- tetragonal Cs1 Li2 O4 V1 (I4̄2m, No. 121): HSE06 calculated minimum direct band gap 5.226 eV
- tetragonal Pd6 Sc1 Zr1 (P4/mmm, No. 123): PBEsol bulk resistivity at room temperature 8.5 μΩ·cm
- monoclinic Bi2 S3 (P2₁/c, No. 14): r2SCAN+D3(BJ) cell volume per atom 25.4 Å³/atom; vs experiment: Bi2 S3 (Pnma): volume 24.91 Å³/atom (diffraction)
- monoclinic Hg3 Mg1 Se3 Te1 (Cm, No. 8): LDA enthalpy of formation -0.39 eV/atom
- In7SnPb (P312): r2SCAN+SOC cell volume per atom 27.0 Å³/atom
- tetragonal Au4 Pd2 Sr1 (I4/mmm, No. 139): r2SCAN a 7.030 Å, c-axis lattice parameter 5.430 Å, volumetric mass density 13.47 g cm⁻³, average nearest-neighbor distance 2.793 Å
- hexagonal Ir3 Ru3 W2 (P6̄m2, No. 187): LDA N(E) within ~0.2 eV of EF 0.497 states/eV per atom
- rhombohedral Au1 O3 Ta1 (R3̄c, No. 167): N12 calculated minimum direct band gap 1.337 eV
- orthorhombic Ag1 Al1 Ti1 (Immm, No. 71): AM05 cell volume per atom 16.1 Å³/atom
- orthorhombic Si1 Zr1 (Cmcm, No. 63): LAK N(E) within ~0.4 eV of EF 0.348 states/eV per atom
- tetragonal Rh1 Sn2 (I4/mcm, No. 140): HSE06 lowest zone-center optical phonon frequency (negative if imaginary) 95.80 cm^-1
- tetragonal K1 Li2 S4 Sb1 (I4̄2m, No. 121), under +3% shear between [110] and [001]: PBEsol lowest zone-center optical phonon frequency (negative if imaginary) 82.06 cm^-1, average ε∞ 4.725, orientationally averaged refractive index in the long-wavelength limit 2.174